C4H8Cl2NpO3 (C2/c): theory against experiment

Volume: calculated: r²SCAN+rVV10 11.8 Å³/atom | lab: 12.58 Å³/atom (100 K, diffraction)